DFT results

- LaCoSi₃(100) surface [I4mm], slab thickness = 6.2 Å: PET-OMat-S (machine-learned potential) γ_surf 1.19 J m-2
- Sn₃Si₄Ge₇ [Imm2], neutral V_Sn center (site 3 of 3), 28-site supercell: PBEsol density of electronic states g(E) within roughly 0.4 eV on either side of the Fermi level 0.239 states/eV per atom
- Mg2Ge2PAs3 [C2], Si substituting for Ge, 1 in 8: r²SCAN0 calculated largest energy gap near the Fermi level 2.731 eV, calculated electronic gap between occupied and empty levels 2.731 eV
- Cr2TeO6 [P42/mnm]: PBEsol (remark: doubtful: this method may have relaxed the cell to another structure than the given one) calculated E_gap 0.00 eV
- ScFe₄P₂(001) surface [P4₂/mnm], slab thickness = 8.8 Å: PBEsol+DMFT highest long-lived on-site d-electron moment in the paramagnetic (PM) phase 1.785 μB, highest instantaneous on-site magnetic moment of the d electrons 2.313 μB
- PtTeSe₄, isolated sheet: r²SCAN+SOC calculated largest energy gap near the Fermi level 0.697 eV, calculated electronic gap between occupied and empty levels 0.697 eV
- ScIBr [P21/m], sheet, 4 layers: rVV10 work function φ 3.51 eV
- TaNO [C2/m]: r²SCAN calculated largest energy gap near the Fermi level 2.634 eV, calculated electronic gap between occupied and empty levels 2.634 eV [measured: optical gap = 2.15 eV (roughly, at an unstated temperature)]
- ordered GaAs₀.₈Sb₀.₂ [I4̄m2]: SevenNet-0 (machine-learned potential) elastic tensor component C44 25.73 GPa, ν (Hill average) 0.314, HV (empirical estimate) 3.368 GPa, longitudinal sound velocity vl (polycrystalline) 3.999 km/s, speed of sound (shear waves, polycrystal) 2.084 km/s, elastic Debye temperature θD 237.7 K
- TaIrZn₂ [I4̄m2], neutral Ir_Zn center (site 2 of 2), relative to the pure elements, supercell of 32 atoms: HSE06 (remark: doubtful: it includes the strain energy of another functional's geometry) E_form -0.61 eV
- Sr₂BiI, (112̄0)-oriented film, about 10 Å thick, orientation given in the ordered crystal's axes, with antimony in place of the outermost bismuth: r²SCAN electron affinity (EA) 2.39 eV
- YZnGeN3 [Cc], neutral N vacancy (next to 1 Ge, 2 Y and 1 Zn), 36-atom cell: PBEsol total spin moment per cell 1 μB, maximum site-projected spin moment 0.068 μB
- G-phase Ti₆Ni₇Al₁₆: r²SCAN+rVV10 density of electronic states g(E) within roughly 0.4 eV on either side of the Fermi level 0.380 states/eV per atom
- SrWO₄ [C2/c], Pt_W center, on 1 of 4 sublattice sites: HSE06 (remark: doubtful) calculated largest energy gap near the Fermi level 1.657 eV
- KO3Br [R3m], (11-20) surface, 11.9 Å film: PBEsol electron affinity (EA) 2.67 eV
- Ca₂RhPd₃Ge₄ [P4̄m2]: optB88-vdW density of electronic states g(E) within roughly 0.4 eV on either side of the Fermi level 0.478 states/eV per atom, shear modulus (VRH average) 28.75 GPa, aggregate Young's modulus Y (VRH) 78.18 GPa, elastic tensor component C11 118.4 GPa, elastic tensor component C12 65.90 GPa, elastic tensor component C13 85.69 GPa
- Hf₂Nb₄C₃ [C2/m]: PBEsol atomic volume 14.4 Å³/atom
- Mn [Cmcm]: BEEF-vdW density of electronic states g(E) within roughly 0.2 eV on either side of the Fermi level 1.275 states/eV per atom
- Mn4N [Pm-3m]: PBEsol lattice parameter a 3.685 angstrom [measured: a = 3.868 Å (Fe4N type, N-rich limit of homogeneity range)]
- As₂Se₅ [Fdd2], P_Se center (next to 1 As and 1 Se), on 1 of 20 sublattice sites: PBEsol+SOC (remark: doubtful) total spin moment per cell 1.001 μB, maximum site-projected spin moment 0.271 μB
- Cu₂GeTe₃ [Cm], Nb_Ge center, on 1 of 5 sublattice sites: r²SCAN+SOC (remark: doubtful: it includes the strain energy of another functional's geometry) energy of substitution 0.07 eV
- rock-salt SnSe, W_Sn center, on 1 of 16 sublattice sites: PBEsol (remark: doubtful: the moment doesn't fit the electron count, so bands are partly filled on this k-mesh) total spin moment per cell 2.445 μB, maximum site-projected spin moment 1.576 μB
- Ti4Co3 [P63/m], (0001) surface, 10.5 Å film: PBEsol γ_surf 2.39 J m-2
- CrCo2Zn2 [I4/mmm], neutral Zn vacancy, 25-atom cell: r²SCAN mean outward NN displacement Δr around the defect -0.035 angstrom, greatest distance moved by any host atom 0.077 angstrom
- Ga₂Al₂PSb₂As [Pmm2]: PBEsol atomic volume 25.0 Å³/atom
- HfZrRuRh(110) surface [F4̄3m], slab thickness = 9.1 Å: r²SCAN work function φ 4.19 eV
- MgHf₂C [P6₃/mmc], neutral V_Hf center, relative to the pure elements, supercell of 32 atoms: TM (remark: doubtful: it includes the strain energy of another functional's geometry) E_form 4.77 eV
- Cs₂TlAs(010) surface [Amm2], slab thickness = 5.6 Å: HSE12 ionization energy 1.81 eV
- CdAlSbS(112̄0) surface [R3m], slab thickness = 4.3 Å: HSE06 calculated direct gap Eg,dir 2.989 eV
- Ga₆Te₅Se [Cm]: HSE06+D3 lattice parameter a 17.57 angstrom, b lattice parameter 4.038 angstrom, c-axis length 10.47 angstrom, volumetric mass density 5.272 g/cm³, nearest-neighbor distance averaged over all atoms 2.531 angstrom, ∠(a, c) of the conventional cell 105.6 deg
- Hf₂Si [I4/mcm], Rh_Si center, on 1 of 8 sublattice sites: BLYP density of electronic states g(E) within roughly 0.4 eV on either side of the Fermi level 0.677 states/eV per atom
- Ca₄Ag₂InGa [R3̄m]: PBEsol bulk modulus B 42 GPa